- ordered Sn0.5Ge0.5Te (space group P2/m, monoclinic), ordered variant in P2/m: PBEsol unit-cell edge length a 7.530 Å, unit-cell parameter b 4.286 Å, c 10.55 Å, mass per unit volume 6.530 g/cm^3, average nearest-neighbor distance 3.012 Å, conventional unit cell angle β 90.17 degrees
- AlN6Sc2Y3 (space group P2/m, monoclinic): r²SCAN unit-cell edge length a 5.767 Å, unit-cell parameter b 3.287 Å, c 8.119 Å, mass per unit volume 5.046 g/cm^3, average nearest-neighbor distance 2.254 Å, conventional unit cell angle β 90.73 degrees
- Se8TaW3 (space group Imm2, orthorhombic): rev-vdW-DF2 unit-cell edge length a 3.342 Å, unit-cell parameter b 25.93 Å, c 5.787 Å, mass per unit volume 9.036 g/cm^3, average nearest-neighbor distance 2.554 Å
- CrO4Pb (space group Cmmm, orthorhombic), biaxial ε_∥ = +0.5%, (001) plane: PBEsol unit-cell edge length a 6.709 Å, unit-cell parameter b 6.755 Å, c 3.123 Å, mass per unit volume 7.585 g/cm^3, average nearest-neighbor distance 1.951 Å, smallest first-neighbour distance of lead 2.137 Å [experiment: unstrained CrO4Pb (crocoite, P21/c): density 6.12 g/cm³ (artificial)]
- ordered Sn0.5Ge0.125Si0.375 (space group R3m, rhombohedral), biaxial ε_∥ = +0.5%, (0001) plane: PBEsol unit-cell edge length a 4.245 Å, c 42.10 Å, mass per unit volume 4.790 g/cm^3, average nearest-neighbor distance 2.558 Å, smallest first-neighbour distance of germanium 2.535 Å, maximum first-shell bond length around germanium 2.647 Å
- ordered Zr0.25Ti0.75Si (space group Pm, monoclinic): r²SCAN unit-cell edge length a 5.085 Å, unit-cell parameter b 3.675 Å, c 6.653 Å, mass per unit volume 4.638 g/cm^3, average nearest-neighbor distance 2.507 Å, conventional unit cell angle β 90.64 degrees
- CO8Si2Sn (space group P3m1, trigonal), P = 4.5 GPa: PBEsol unit-cell edge length a 5.221 Å, c 8.618 Å, mass per unit volume 2.571 g/cm^3, average nearest-neighbor distance 1.518 Å, smallest first-neighbour distance of oxygen 1.356 Å, maximum first-shell bond length around oxygen 1.599 Å
- monoclinic ZrO2 (space group P21/c), -0.75% biaxial strain in the (001) plane: PBE unit-cell edge length a 5.152 Å, unit-cell parameter b 5.206 Å, c 5.413 Å, mass per unit volume 5.712 g/cm^3, average nearest-neighbor distance 2.084 Å, smallest first-neighbour distance of zirconium 2.046 Å [experiment: ZrO2 (P21/c): a = 5.147, b = 5.204, c = 5.313 Å (X-ray powder diffraction, on the paper's own axes); unstrained ZrO2 (monoclinic, P21/c): density 5.65 g/cm³]